First-principles data

crystal  space group  system  theory  remark  result  measured
Nb3 Sb7  Im-3m, cubic  -  r2SCAN  -  atomic volume 24.1 Å³/atom  -
Rb1 Se3 Ta1  Cmc21, orthorhombic  -  r2SCAN+rVV10  -  atomic volume 28.4 Å³/atom  -
Mg2 O6 Re1 V1  R3, rhombohedral  -  r2SCAN  -  formation enthalpy -2.41 eV per atom  -
Cr2 Mn2 Ni1 O8  C2/m, monoclinic  -  r2SCAN  the magnetic order is undecided  max. atomic moment 2.67 μ_B; saturation magnetization 0.92 T; energy gain of the FM state over the most stable alternative spin configuration -42 meV per magnetic atom  -
NaFeSe2  C2/c  -  r2SCAN+rVV10  -  atomic volume 23.8 Å³/atom  -
zirconia (ZrO2)  P42/nmc, tetragonal  -  diffusion Monte Carlo on cohesion (with LDA's fixed nodes, against r2SCAN+rVV10)  -  change in cohesive energy on going from DFT to diffusion QMC -0.05 eV per atom  -
Al1 Cu1 S3 Sr1  Cmcm, orthorhombic  -  DD-r2SCANH with spin-orbit coupling  -  smallest vertical gap relative to the band gap E_g, both from DD-r2SCANH 0.00 eV  -
thallium tetrathiophosphate (Tl3PS4)  I-43m, cubic  -  HSE06 with spin-orbit coupling  -  difference between the direct and fundamental band gaps (HSE06+SOC) 0.00 eV; spin–orbit lowering of the HSE06 gap E_g 0.64 eV  -
MgCu4Sn  F-43m  -  r2SCAN  -  K_0 116 GPa  -
Li2 O6 Ru1 Ta1  Pc, monoclinic  -  r2SCAN  -  max. atomic moment 1.33 μ_B; saturation magnetization 0.00 T; energy gain of the FM state over the most stable alternative spin configuration -133 meV per magnetic atom  -
Ra2OI2  Cm  -  r2SCAN+rVV10  -  atomic volume 37.8 Å³/atom  -
RhO(OH)  Pna21  -  r2SCAN+D4  -  magnetic moment per atom 0.00 μ_B/atom  -
Co2 F15 Sc3  Pm, monoclinic  -  r2SCAN+U  -  calculated band-gap energy 2.29 eV  -
CoSiO3  P21  -  r2SCAN+U  -  atomic volume 13.2 Å³/atom  CoSiO3 (Pbca): volume 10.62 Å³/atom (diffraction)
CdI2-type manganese dioxide  -  transition: Curie  r2SCAN+U fit to orders  -  Curie–Weiss temperature Θ_CW from exchange parameters fitted to magnetic orderings 150 K; magnon bandwidth from energy mapping 42 meV; spin-wave stiffness constant from a fit to the energies of magnetic configurations 14 meV Å²  MnO2 (phase not stated): Curie-Weiss temperature -480 K
Ba1 Fe1 Mn1 O1 Se2  P21/m, monoclinic  transition: Néel  PBE+U linear response, mean field  -  mean-field T_N from linear-response exchange constants 534 K  -
As3 Ba1 Mg3 Rb1  P4/nmm, tetragonal  -  HSE06  -  calculated minimum direct energy gap 1.62 eV  -
Co1 Cu1 O4 Sr2  P42/mcm, tetragonal  -  r2SCAN  -  magnetic moment per atom 0.00 μ_B/atom  -
As1 H1 Ir1 Nd1  P4/nmm, tetragonal  -  r2SCAN  4f moments left out  magnetic moment per atom 0.00 μ_B/atom  -
C3 Cs1 Mn1 N3  I4/mmm, tetragonal  -  r2SCAN+rVV10  -  formation enthalpy -0.26 eV per atom  -
Ge3 Li7 O12 Os1  C2, monoclinic  -  r2SCAN  -  atomic volume 8.9 Å³/atom  -
rubidium tetrabromoaurate (RbAuBr4)  P21/c, monoclinic  -  r2SCAN  -  shear modulus μ 5 GPa; modulus of elasticity in tension 12 GPa  -
As2 Ca1 K4  P-4m2, tetragonal  -  HSE06  -  calculated minimum direct energy gap 1.29 eV  -
CaRuGe  P4/nmm  -  r2SCAN  -  ρ 5.74 g/cm^3; formation energy with respect to competing phases -46 meV atom⁻¹; atomization energy per atom 4.69 eV per atom; density of states at the Fermi level 0.33 per eV per atom  -
B1 Re1 Ta1  Cmcm, orthorhombic  -  PBE  -  shear modulus μ 178 GPa; modulus of elasticity in tension 449 GPa  -
NiRhO4  P2/m  -  r2SCAN  -  formation enthalpy -0.88 eV per atom  -
Ir3S8  R-3  -  r2SCAN  -  magnetic moment per atom 0.00 μ_B/atom  -
mercuric iodide (HgI2)  Cmc21, orthorhombic  scheme: MBD-FI, parts: molecules  PBE+MBD-FI  -  equilibrium volume V_0 calculated with PBE+MBD-FI 42.33 Å³/atom; PBE+MBD-FI lattice energy 64.2 kJ/mol  volume 40.75 Å³/atom (diffraction)
Rb1 Sb2 Zn2  I4/mmm, tetragonal  -  PBEsol  -  formation enthalpy -0.23 eV per atom  -
Gd2AuBi4  P-4m2  -  r2SCAN  -  formation enthalpy -0.61 eV per atom  -
manganese metagermanate (MnGeO3)  Pnma, orthorhombic  -  r2SCAN  -  max. atomic moment 4.14 μ_B; saturation magnetization 0.00 T; energy gain of the FM state over the most stable alternative spin configuration -29 meV per magnetic atom  MnGeO3 (orthopyroxene (enstatite type), Pbca): ordered moment 4.27 μB (for Mn, 1.1 K, second Mn sublattice, neutron diffraction)
K2HfI6  C2/m  -  HSE06  -  calculated minimum direct energy gap 3.13 eV  -